Task: estimate the LDA result for C<sub>9</sub>H<sub>7</sub>Sb<sub>3</sub> (P-1, No. 2) (remark: doubtful: it includes the strain energy of another functional's geometry).
Answer: formation enthalpy 0.42 eV atom⁻¹

Task: estimate the PBEsol result for Pb<sub>2</sub>STe (P4/mmm, No. 123).
Answer: shear modulus (VRH average) 28.96 GPa, aggregate Young's modulus Y (VRH) 72.88 GPa, elastic stiffness coefficient c<sub>11</sub> 88.65 GPa, elastic stiffness coefficient c<sub>12</sub> 53.73 GPa, elastic stiffness coefficient c<sub>13</sub> 8.16 GPa and elastic stiffness coefficient c<sub>33</sub> 134.8 GPa

Q: What does HISS give for the Nb-In compound Nb<sub>5</sub>In<sub>3</sub> (Cmmm, No. 65) (fixed Hf<sub>5</sub>In<sub>3</sub> cell)?
A: The mean density of states in a window of roughly ±0.2 eV centred on E<sub>F</sub> is 0.608 states/eV per atom.

Q: What does r2SCAN give for cadmium mercury sulfide (CdHgS<sub>2</sub>) (Pna2<sub>1</sub>, No. 33)?
A: The electron effective mass is 0.09 m0.

Task: estimate the HSE06 result for TaGa<sub>2</sub>SbO<sub>8</sub> (Cmmm, No. 65) (6 GPa).
Answer: calculated lowest direct bandgap 3.685 eV

Task: estimate the HSE06 result for Ga<sub>2</sub>BN<sub>2</sub>Sb (P3m1, No. 156) (fixed Al<sub>2</sub>BN<sub>2</sub>Sb cell).
Answer: calculated band gap 0.00 eV

Task: estimate the TPSS result for Sn4CSi3 (Amm2).
Answer: mean density of states in a window of roughly ±0.2 eV centred on E<sub>F</sub> 0.101 states/eV per atom

Task: estimate the TM result for niobium ((110)-plane biaxial strain: +1.6%).
Answer: reflectance at 589 nm 55.08 %, refractive index at 589 nm 3.178, Im(ñ) at 589 nm 3.293, refractive index at 193 nm 0.726 and Im(ñ) at 193 nm 2.778
In the lab, unstrained Nb (Im-3m) shows a refractive index of 2.27 (at 633 nm).

Task: estimate the CHGNet 0.3.0 (machine-learned potential) result for chromium rhenium oxide (CrReO<sub>6</sub>) (P4/mmm, No. 123).
Answer: bulk modulus 154 GPa

Task: estimate the r²SCAN+rVV10 result for Pt<sub>2</sub>Zr<sub>2</sub>Se<sub>5</sub>Te<sub>3</sub> (Pm, No. 6) (-0.8% axial strain in the [100] direction).
Answer: a 6.241 Å, length of lattice vector b 3.835 Å, unit cell dimension c 12.62 Å, theoretical density 7.434 g/cm3, average nearest-neighbor distance 2.607 Å and smallest first-neighbour distance of selenium 2.540 Å

Task: estimate the LDA result for Ga<sub>4</sub>P<sub>3</sub>Sb (I-42m, No. 121).
Answer: volume 21.7 Å3/atom

Task: estimate the SCAN result for platinum ditelluride (Pa-3, No. 205).
Answer: volume 23.6 Å3/atom
As measured, PtTe2 (P-3m1) has a volume of 24.43 Å³/atom (diffraction).